Computed values

## Ni2GeSi (P21), (100) surface, 9.3 Å film
DFT (PBE) results
density of states within about 0.2 eV of the Fermi level: 0.403 states/eV per atom

## Au5Sb (R32), V_Au[0] center (next to 9 Au and 3 Sb), 24-atom cell, Sb-rich growth conditions
DFT (PBEsol) results
formation energy: 0.17 eV

## NbSiC2 (P3m1), V_C[0] center (next to 4 Nb), 32-atom supercell
DFT-LDA results
density of states within about 0.4 eV of the Fermi level: 0.264 states/eV per atom

## Mn2AlB2 MAB phase (Cmmm)
PET-OMat-S (machine-learned potential) results
formation energy: -0.50 eV per atom

## Sn3N4 (P31c), Ga_Sn center (site 1 of 2), 1 of 12 replaced
DFT (PBEsol) results
calculated widest gap near the Fermi level: 0.534 eV
calculated gap between filled and empty levels: 0.000 eV
lab value: undoped Sn3N4 (Fd-3m): band gap 1.6 eV (powder, soft X-ray absorption and emission spectroscopy)

## fluorite-type CoSi2 (Fm-3m), neutral Si vacancy, 24-atom cell
DFT (PBE) results
mean outward shift of the defect site's first shell of neighbours: -0.011 Å
largest shift of a host atom: 0.012 Å

## LuY2Ni3Sb3 (P3m1)
DFT (PBE) results
bulk modulus: 93 GPa

## ordered In0.5Al0.5P (P-4m2), (100) surface, 14.0 Å thick film
r2SCAN meta-GGA results
electron affinity: 4.25 eV

## ordered In0.5Ga0.5AlSe3 (R3), In_i[0] center, 30-atom supercell
r2SCAN meta-GGA results
remark: doubtful
net spin moment of the cell: 0.376 μB
largest spin moment on one atom: 0.059 μB

## SrCuO2 (Cmcm)
PET-MAD-S 1.6 (machine-learned potential) results
volume: 14.3 Å³ per atom

## InGaAsSb (P3m1), (11-20) surface, 4.3 Å film
B3LYP results
ionization potential: 5.67 eV

## ordered W0.5Mo0.5Si2 (Cmmm), (010) surface, 15.6 Å thick film
RPBE results
density of states within about 0.2 eV of the Fermi level: 0.285 states/eV per atom